Computed values

ordered CaHg2.5Cd2.5O6HCl (P21/m) by HSE06+D3 => calculated direct gap E_g^dir 2.85 eV, calculated E_gap with SO coupling 2.87 eV, mass per unit volume 7.11 g/cm^3, decomposition energy (negative if stable) 9 meV/atom
Ti9Sn4C6 (0001) (P-3m1) by r2SCAN meta-GGA => work function Φ 4.99 eV
hexagonal C40 titanium disilicide (11-21) by r2SCAN meta-GGA => work function Φ 4.12 eV; vs experiment: TiSi2 (Fddd): work function 3.95 eV
GaTa4Te8 (R3m) by r2SCAN meta-GGA => average volume per atom 27.1 Å³ per atom
Ag9Sb8O24 (Pm) by r2SCAN meta-GGA => formation enthalpy -1.10 eV atom⁻¹
PdSbO4 (I41md) by r2SCAN meta-GGA => mass per unit volume 6.99 g/cm^3, decomposition energy (negative if stable) -2 meV/atom, atomisation energy per atom 4.05 eV atom⁻¹, N(E_F) 0.12 per eV per atom
AgNb3F18 (R-3) by HSE06 hybrid DFT => calculated E_gap with SO coupling 2.91 eV
RbK2Pt8 (0001) (P63/mmc) by r2SCAN meta-GGA => work function Φ 2.61 eV
MgAlVO4 (P4122) by r2SCAN meta-GGA => mass per unit volume 3.96 g/cm^3, decomposition energy (negative if stable) 8 meV/atom, atomisation energy per atom 6.05 eV atom⁻¹
Sc6Ti20WC26 (011) (Imm2) by r2SCAN meta-GGA => surface energy γ 1.60 J/m²
Ag2MgSn3Se2S6 (R-3m) by r2SCAN meta-GGA => mass per unit volume 4.90 g/cm^3, decomposition energy (negative if stable) -8 meV/atom, atomisation energy per atom 3.46 eV atom⁻¹
CuMg3AlTe5 (P3m1), spin-unpolarized by r2SCAN+rVV10 => mass per unit volume 4.95 g/cm^3, atomisation energy per atom 3.30 eV atom⁻¹
Ru2ZrPb (Fm-3m) by r2SCAN meta-GGA => formation enthalpy -0.34 eV atom⁻¹
Li5Cu3Te4 (P-43m) by r2SCAN+rVV10 => formation enthalpy -0.70 eV atom⁻¹
CaMg5Ni2O8 (I4/mmm) by r2SCAN+U+rVV10 => mass per unit volume 4.33 g/cm^3, decomposition energy (negative if stable) 59 meV/atom
β-triboron silicide by HSE06 hybrid DFT => calculated VBM–CBM gap 2.18 eV; vs experiment: band gap 2.0 eV (diffuse reflectance)
LuBiAsCl3 (P-3), interstitial hydrogen by a hydrogen-like model (on r2SCAN+rVV10's band mass) (remark: a hydrogen-like estimate) => acceptor level above the VBM 0.13 eV, trap depth of the deepest defect level, relative to the nearest band edge 0.13 eV
Ca3La2Co6 (R-3m) by r2SCAN+rVV10 => magnetization M 0.00 Bohr magnetons per atom
Ti3ZnC (Pm-3m) by r2SCAN meta-GGA => formation enthalpy -0.56 eV atom⁻¹
NaCdInBr4 (Pnma) by r2SCAN meta-GGA => formation enthalpy -1.18 eV atom⁻¹
LiTlMg2Zn4S8 (P-42m) by r2SCAN+rVV10 => formation enthalpy -1.07 eV atom⁻¹
Ta2O5 (ditantalum pentoxide) (C2) by r2SCAN+rVV10 => mass per unit volume 9.61 g/cm^3, decomposition energy (negative if stable) 401 meV/atom, atomisation energy per atom 7.15 eV atom⁻¹; vs experiment: Ta2O5 (phase not stated): density 8.2 g/cm³ (printed as specific gravity); Ta2O5 (rhombic): cohesive energy 7.1745 eV per atom (0 K)
BiO2 (dibismuth tetroxide) (Pna21) by r2SCAN meta-GGA => mass per unit volume 9.00 g/cm^3, decomposition energy (negative if stable) 0 meV/atom, atomisation energy per atom 3.75 eV atom⁻¹
Pa2CuAu3 (Imm2), neutral copper vacancy defect by r2SCAN meta-GGA => change in net magnetic moment per vacancy 0.09 Bohr magnetons
Mg4Zn3O7 (100) (Cmmm) by the study of adsorption in HSE06+D4 (starting from r2SCAN's structures) => ΔE_ads(H2O) at the HSE06-D4 level -0.64 eV
RbHf2S4 (P21/m) by r2SCAN meta-GGA => magnetization M 0.00 Bohr magnetons per atom
HgAl2SiO6 (P21/c) by r2SCAN meta-GGA => formation enthalpy -2.59 eV atom⁻¹
diboron trioxide-I by r2SCAN meta-GGA => mass per unit volume 2.53 g/cm^3, decomposition energy (negative if stable) -1553 meV/atom, atomisation energy per atom 6.72 eV atom⁻¹; vs experiment: density 2.56 g/cm³ (B2O3-I (hexagonal)), cohesive energy 6.4718 eV per atom (hexagonal, 0 K)
LaYO3 (lanthanum yttriate) (R3c) by r2SCAN+U, at the ground state's structure => predicted Ce³⁺ 5d level position below the host CBM 0.46 eV
SrB2O4 (strontium metaborate) (Pbcn) by G₀W₀@r2SCAN => calculated G0W0 band gap 8.33 eV
LiNb6Sb4Te10 (I-43m) by r2SCAN meta-GGA => bulk elastic modulus 96 GPa
KY2Bi20Cu12O24Se10 (P4mm) by r2SCAN+rVV10 => magnetization M 0.00 Bohr magnetons per atom